Simulation summary

compound	symmetry	case	theory	remark	heat of formation [eV/atom]	experimental value
Mg<sub>4</sub>Cr<sub>2</sub>Ag<sub>3</sub>	No. 12	-	GGA-PBE	-	0.2	-
Pd<sub>2</sub>SeS<sub>3</sub>	No. 7	-	GGA-PBE	doubtful: it includes the strain energy of another functional's geometry	-0.2	-
RuO2	I41/amd	-	GGA-PBEsol	-	-0.9	RuO2 (P42/mnm): formation enthalpy -305.1 kJ/mol (298 K, Kubaschewski thermochemical tables)
Ti3Ta3Al2C4	P-3m1	-	GGA-PBEsol	-	-0.8	-
Ga4TeSeS2	Fmm2	-	SevenNet-0 (machine-learned potential)	-	-0.4	-
HgZn5S6	P3m1	-	GGA-PBEsol	-	-0.7	-
SnO	No. 225	-	LDA	-	-1.1	SnO (P4/nmm): formation enthalpy -281 kJ/mol (298 K)
Y<sub>2</sub>Sc<sub>3</sub>AlN<sub>6</sub>	No. 12	-	PET-OMAD-S+D3(BJ) (machine-learned potential)	-	-1.9	-
Sr<sub>2</sub>SnHfO<sub>6</sub>	No. 225	-	r²SCAN	doubtful: it includes the strain energy of another functional's geometry	-3.1	-
Pt2GeSi	P4/mmm	-	LDA	-	-0.3	-
CdZnO<sub>2</sub>	No. 123	-	r²SCAN	doubtful: it includes the strain energy of another functional's geometry	-1.1	-
MgAl<sub>2</sub>ZrO<sub>6</sub>	No. 51	Pmma order with 67% unlike pairs	GGA-PBEsol	-	-3.1	-
rutile TiO<sub>2</sub>	No. 136	-	GGA-PBE	-	-3.0	formation enthalpy -943.9 kJ/mol (298 K, CODATA review of thermochemical data)
Ti2Nb3CrN6	P3m1	-	WC	doubtful: it includes the strain energy of another functional's geometry	-1.6	-
GaAlN<sub>2</sub>	No. 160	-	MACE-MPA-0 (machine-learned potential)	-	-1.0	-
PtAuSi2	P21/m	-	LDA	doubtful: it includes the strain energy of another functional's geometry	-0.3	-
Ag<sub>3</sub>PO<sub>4</sub>	No. 218	-	rSCAN	doubtful: it includes the strain energy of another functional's geometry	-1.3	formation enthalpy -990 kJ/mol (cubic, 298 K)
In<sub>2</sub>Ga<sub>2</sub>SbBi<sub>3</sub>	No. 6	-	GGA-PBEsol	-	0.0	-
Fe<sub>2</sub>Zn<sub>4</sub>GeSi	No. 164	-	GGA-PBE	-	0.2	-
Hf2Ru3N5	I4/mmm	-	GGA-PBE	doubtful: it includes the strain energy of another functional's geometry	-0.3	-
Zn<sub>2</sub>SSe	No. 156	-	GGA-PBE	-	-0.8	-
Y2PdInPb4	P4/mmm	-	LAK	doubtful: it includes the strain energy of another functional's geometry	-0.3	-
Hf<sub>6</sub>CoNi<sub>3</sub>Si<sub>6</sub>	No. 8	-	GGA-PBEsol	-	-0.9	-
Ni7Zn3Ga4	R3	-	GGA-PBE	-	-0.3	-